Simulation summary

Q: What does GGA-PBEsol give for LiAgTe [F-43m]?
A: The atomic volume is 22.9 Å^3/atom.

In experiments on Na3Sb (P63/mmc), the volume is 29.48 Å³/atom (diffraction).
Q: What does MACE-MPA-0 (machine-learned potential) give for hexagonal sodium antimonide?
A: The atomic volume is 29.3 Å^3/atom.

Q: What does GGA-PBEsol give for Sc4CdPb [P-6m2]?
A: The atomic volume is 22.4 Å^3/atom.

Task: estimate the DFT-LDA result for YSc3O6 [R3].
Answer: atomic volume 11.8 Å^3/atom

Task: estimate the GGA-PBE result for SnSiGe2 [Fmm2].
Answer: atomic volume 20.8 Å^3/atom

Q: What does r2SCAN+D3(BJ)-ATM give for calcium nitride chloride [R-3m]?
A: The atomic volume is 18.7 Å^3/atom.

Task: estimate the GGA-PBE result for Si3Ge [P-4m2].
Answer: atomic volume 21.1 Å^3/atom

Q: What does DFT-LDA give for WCrO6 [P4cc]?
A: The atomic volume is 11.8 Å^3/atom.

When SiO2 (P41212) is measured, the volume is 14.11 Å³/atom (10 K, diffraction).
Q: What does GGA-PBEsol give for alpha-cristobalite silica?
A: The atomic volume is 14.9 Å^3/atom.

Task: estimate the r²SCAN result for NaLi4ReO6 [C2].
Answer: atomic volume 9.3 Å^3/atom

Q: What does MACE-MPA-0 (machine-learned potential) give for BaSnZr2O6 [Pmm2]?
A: The atomic volume is 15.4 Å^3/atom.

Task: estimate the GGA-PBEsol result for IrPtCu2Al8 [P422].
Answer: atomic volume 15.1 Å^3/atom

Q: What does PET-OMAD-S+D3(BJ) (machine-learned potential) give for Hf3ZrSe8 [P2/m]?
A: The atomic volume is 22.5 Å^3/atom.

Experiment gives V2O5 (Pmmn) a volume of 12.80 Å³/atom (292 K, diffraction).
Task: estimate the PBE+D3(BJ) result for beta-vanadium(V) oxide [P2_1/m].
Answer: atomic volume 11.6 Å^3/atom

Task: estimate the PET-OMat-S (machine-learned potential) result for MnFe2Co3P3 [Amm2].
Answer: atomic volume 11.0 Å^3/atom

In the lab, Se (P3121) shows a volume of 27.10 Å³/atom (diffraction).
Q: What does PET-MAD-S 1.6+D3(BJ) (machine-learned potential) give for selenium [P3_121] (remark: doubtful: it relaxed to a cell whose proportions differ from the given one's by over 8%)?
A: The atomic volume is 27.6 Å^3/atom.